Task: estimate the DFT (PBEsol) result for a (010)-oriented V3W2Mo3 surface (Immm) (8.7 Å film).
Answer: surface energy per unit area 3.15 J m⁻²

Task: estimate the HSE06 hybrid DFT result for a (111)-oriented La2NiGa6 surface (Fm-3m) (10.2 Å film).
Answer: electronic DOS in a window of about ±0.2 eV centered on the Fermi energy 0.432 states/eV per atom

Q: What does r2SCAN meta-GGA give for silver arsenate (Ag3AsO4) (R3c) (remark: doubtful: two programs disagree under PBEsol)?
A: The ΔH_f is -0.77 eV per atom.
Experiment gives Ag3AsO4 (P-43n) a formation enthalpy of -634 kJ/mol, or -0.8214 eV/atom (powder, 298 K, tabulated standard enthalpy).

Q: What does DFT (PBEsol) give for a (100)-oriented BaCuSn surface (P4/nmm) (11.7 Å film)?
A: The surface energy per unit area is 0.66 J m⁻².

Q: What does vdW-DF3-opt1 give for Ta4Pt5 (I4/mmm)?
A: The theoretical E_gap is 0.00 eV.

Task: estimate the r2SCAN meta-GGA result for a Sr-on-Pa substitution (Sr_Pa) in protactinium diphosphide (PaP2) (P4/nmm) (1 in 8).
Answer: length of lattice vector a 3.890 Å, unit-cell parameter c 8.035 Å, doped-site bond distance d_avg, averaged over the 9 nearest neighbours 3.068 Å and relative change in mean atomic volume 3.569 %

Q: What does DFT (PBEsol) give for Zr substituting for Nb in Ba4CaNb3O12 (Im-3m) (1 in 6)?
A: The electronic DOS in a window of about ±0.4 eV centered on the Fermi energy is 0.176 states/eV per atom.

Q: What does SCAN+rVV10 give for a (001)-oriented ZrSi2O6 surface (C2/c) (10.2 Å film)?
A: The electron affinity is 2.56 eV.

Task: estimate the HSE06 hybrid DFT result for ordered Mo0.5W1.5Ru5Cu (Imm2).
Answer: theoretical E_gap 0.00 eV

Task: estimate the SevenNet-0 (machine-learned potential) result for a Tl-on-In substitution (Tl_In) (next to 10 In and 2 Y) in YIn7 (Fm-3m) (1 in 28).
Answer: substitution energy E_sub 0.13 eV

Task: estimate the optPBE-vdW result for a P-on-N substitution (P_N) in Zr6N (C2/m) (1 in 4).
Answer: electronic DOS in a window of about ±0.4 eV centered on the Fermi energy 0.994 states/eV per atom

Task: estimate the r2SCAN+SOC result for a neutral N monovacancy (V_N) in Ti2PdN (P6_3/mmc) (32-atom cell, from the pure elements).
Answer: defect formation energy 4.30 eV

Q: What does PET-MAD-S 1.6 (machine-learned potential) give for Cu2HfSeS2 (P2_1/m)?
A: The V/N is 20.2 Å³ per atom.

Q: What does SevenNet-l3i5 (machine-learned potential) give for the (11-20) surface of TaAs (P63/mmc) (10.0 Å film)?
A: The surface energy per unit area is 1.51 J m⁻².

Task: estimate the r2SCAN meta-GGA result for VIr5 (Amm2).
Answer: V/N 14.0 Å³ per atom

Task: estimate the r2SCAN meta-GGA result for a neutral Pt monovacancy (V_Pt) (3-fold site) in platinum sesquisulfide (Pt2S3) (R-3m) (40-atom cell).
Answer: electronic DOS in a window of about ±0.4 eV centered on the Fermi energy 0.233 states/eV per atom